First-principles data

monoclinic LiTa2 (space group P2_1/m, no. 11), in the Ta2Cu lattice by HSE06 => lowest ω_opt(Γ) (< 0 if imaginary) 51.84 1/cm
hexagonal CoMnGe (space group P6_3/mmc, no. 194) by r2SCAN => average DOS within approximately ±0.2 eV of the Fermi level 0.396 states/eV per atom, electron spin polarization in an energy window around E_F -2.36 %, largest atomic spin magnetic moment 3.656 μB [observed: ordered moment = 2.4 μB (hexagonal Ni2In-type, for Mn, NMR)]
MgNi3Ag2 (space group P-3m1) by PET-OMat-S (machine-learned potential) => lowest ω_opt(Γ) (< 0 if imaginary) 90.45 1/cm
orthorhombic ordered In0.75Al0.25P0.75Sb0.25 (space group Pmm2, no. 25), +3% (100) biaxial strain by r2SCAN => V/N 27.6 A^3/atom
rhombohedral PtCoH6 (space group R-3, no. 148) by HSE06 (remark: without LO-TO splitting) => highest-frequency Γ mode without LO–TO splitting 2103 1/cm
hexagonal Sc2SbBi (space group P6_3/mmc, no. 194), +1.5% (0001) biaxial strain by PBEsol => lowest ω_opt(Γ) (< 0 if imaginary) 57.26 1/cm
HfZrZnIn (space group P4mm) by HSE03 => average DOS within approximately ±0.2 eV of the Fermi level 0.807 states/eV per atom, Fermi-surface average of v_F 3.157 10⁵ m/s, arithmetic mean of the Voigt and Reuss shear moduli 40.17 GPa, VRH-averaged elastic modulus E 106.7 GPa, elastic tensor component C11 133.0 GPa, elastic tensor component C12 88.65 GPa
orthorhombic TaAgCs2Se4 (space group Fddd, no. 70), +2% strain applied along the [010] axis by r2SCAN => lowest ω_opt(Γ) (< 0 if imaginary) 13.26 1/cm
triclinic Ag3CuSi2Se6 (space group P1, no. 1) by PET-MAD-S 1.6 (machine-learned potential) => lowest ω_opt(Γ) (< 0 if imaginary) 20.66 1/cm
tetragonal ordered Ge0.5Si0.5C (space group P-4m2, no. 115), +1% (001) biaxial strain by mBEEF => V/N 11.1 A^3/atom
tetragonal silver tetrathiophosphate (space group I-42m, no. 121) by BEEF-vdW (remark: doubtful) => orientationally averaged effective hole mass (harmonic average) 0.837 m0
orthorhombic Rb5H4Cl (space group Immm, no. 71) by HSE06 => V/N 29.8 A^3/atom
tetragonal Mn2SrSb2 (space group I4/mmm, no. 139), at a pressure of 0.5 GPa by PBEsol+SOC => magnetic moment 0.00 μB/atom
trigonal ordered Sn0.125Si0.875 (space group P3m1, no. 156) by PBEsol => average DOS within approximately ±0.2 eV of the Fermi level 0.110 states/eV per atom
monoclinic ordered ZnSe0.6S0.2Te0.2 (space group Cm, no. 8), +1% (001) biaxial strain by CHGNet 0.3.0 (machine-learned potential) => ΔE vs. the undeformed cell 0.645 meV atom⁻¹, half-trace of the in-plane stress tensor (compression negative) 0.436 GPa
trigonal AlGa2BP4 (space group P3m1, no. 156), -1.5% (10-10) biaxial strain by DSH => computed minimum vertical band gap 1.341 eV